formula; symmetry; system; method; remark; result; measured
In3Se4; R-3m, No. 166; at p = 4 GPa; r2SCAN+D3(BJ); -; electronic density of states near the Fermi level (within about 0.2 eV) 0.150 states/eV per atom; -
N; P63/mmc; at 1 GPa; CHGNet 0.3.0+D3(BJ) (machine-learned potential); doubtful: it relaxed to a cell whose proportions differ from the given one's by over 8%; cell volume per atom 17 Å3/atom; -
Sn4P5N3; R3, No. 146; -; DFT-PBEsol; -; cell volume per atom 17 Å3/atom; -
C40 VSi2; -; +0.5% equibiaxial strain in (11-20); MS-B86bl; -; cell volume per atom 13 Å3/atom; unstrained VSi2 (P6422): volume 12.82 Å³/atom (diffraction)
Zr2PdSi2; Immm, No. 71; -; MS1; -; cell volume per atom 17 Å3/atom; -
LaFe2Ga; P6_3/mmc, No. 194; same cell size and shape as LaFe2Si; optPBE-vdW; -; net magnetization 0.6 μ_B/atom; -
Rb3Nb2S11; C2/c; on the lattice of K3Nb2S11; hybrid DFT (HSE06); doubtful; hole effective mass mh* harmonically averaged over directions 8.031 m_0; -
VW3S4Te4; P3m1; -; hybrid DFT (HSE06); -; net magnetization 0.1 μ_B/atom; -